Simulation summary

Compound & Symmetry & System & Method & Remark & Result & experimental value \\
\hline
hexagonal WSe3 & P6/mmm & - & PBE+D3(BJ) & - & volume 32.0 Å³/atom & - \\
Cd2Zr2P3Cl3 & C2/m & +3% uniaxial strain along [001], other dimensions held & PBE+D3(BJ) & - & mean distance to the nearest neighbour 2.590 Å; shortest distance from P to its first shell of neighbours 2.491 Å; longest distance from P to its first shell of neighbours 2.708 Å & - \\
monoclinic HfTaVC3 & C2/c & - & revTPSS & doubtful: it includes the strain energy of another functional's geometry & energy of formation -0.75 eV/atom & - \\
Au5Sn & R32 & -2% uniaxial strain along [11-20] & DFT-PBE & - & calculated band gap 0.00 eV & unstrained Au5Sn (R32): band gap = 0 eV (a metal, no gap) \\
hexagonal ordered Ge0.75Si0.25 & P6_3mc & under biaxial strain of -1.6% in the (0001) plane & DFT-PBEsol & - & energy relative to the unstrained cell 6.917 meV/atom; mean in-plane stress, positive in tension -3.183 GPa & - \\
cubic ScTaFe2 & Fm-3m & - & DFT-PBEsol & - & density 10.10 g/cm³; mean distance to the nearest neighbour 2.622 Å; lattice constant a 6.055 Å; mean distance from the Sc site to its 8 nearest neighbours 2.622 Å & - \\
trigonal La2YLuO6 & P3m1 & - & revPBE & - & mean electron mass 1.81 m_e & - \\
trigonal ScGe2SbTe5 & P3m1 & - & rVV10 & without LO-TO splitting & top optical phonon 219 cm-1 & - \\
rhombohedral Zn2SnSiO6 & R3 & under biaxial strain of +1% in the (11-20) plane & rigid-ion Morse (force field) & - & volume 10.0 Å³/atom & - \\
trigonal ScInV2O8 & P-3m1 & - & PBE+U & - & net moment 0.00 μB/atom & - \\
InAlO3 & Pm-3m & - & DFT-PBE & - & volume 10.3 Å³/atom & - \\
cubic Zr3VN4 & Pm-3m & - & SevenNet-l3i5 (machine-learned potential) & - & volume 11.7 Å³/atom & - \\
rhombohedral ordered In0.2Al0.8N & R-3m & - & DFT-PBEsol & without LO-TO splitting & top optical phonon 786 cm-1 & - \\
Cd5S2Se2Te & I-4m2 & -4.5% uniaxial strain along [001] & DFT-PBEsol & - & hole mass (harmonic mean over directions) 0.187 m_e; energy relative to the unstrained cell 3.894 meV/atom; uniaxial stress, positive in tension -0.924 GPa & - \\
monoclinic Ga4SnO8 & C2/m & under biaxial strain of +3% in the (100) plane & DFT-PBE & - & energy relative to the unstrained cell 17.49 meV/atom; mean in-plane stress, positive in tension 7.746 GPa & - \\
tetragonal Pb2TiZrO6 & P4/mcc & - & DFT-PBEsol & - & energy of formation -2.43 eV/atom & - \\
orthorhombic PdS2 & Pbca & -1.5% biaxial strain in the (001) plane, other dimensions held & rev-vdW-DF2 & - & energy relative to the unstrained cell 6.402 meV/atom; mean in-plane stress, positive in tension -3.608 GPa & - \\
orthorhombic ordered Ta0.5Nb0.5C & Ama2 & - & DFT-PBE & - & volume 11.6 Å³/atom & - \\
hexagonal RhCo & P-6m2 & under biaxial strain of -2.4% in the (10-10) plane & SevenNet-l3i5 (machine-learned potential) & - & volume 12.3 Å³/atom & - \\
monoclinic CoPt3Si4 & Pm & - & AM05 & - & density of states within about 0.2 eV of the Fermi level 0.276 states/eV per atom & - \\
monoclinic NaLiY2Se4 & Cm & - & DFT-PBEsol & - & hole mass (harmonic mean over directions) 0.378 m_e & - \\
orthorhombic ZrMoCo6 & Pmm2 & - & SevenNet-l3i5 (machine-learned potential) & - & shear modulus (Hill average) 41.91 GPa; Young's modulus (Hill average) 116.5 GPa & - \\
In2Ge2O7 & Fd-3m & - & PBE0@PBE & - & calculated band gap 3.74 eV & In2Ge2O7 (C2/m): band gap = 4.43 eV \\
GaAl3N4 & P-43m & - & HSE06@PBE & - & calculated band gap 4.68 eV & GaAl3N4 (alloy, P63mc): band gap = 5.2 eV (film, doped, 295 K, photoluminescence) \\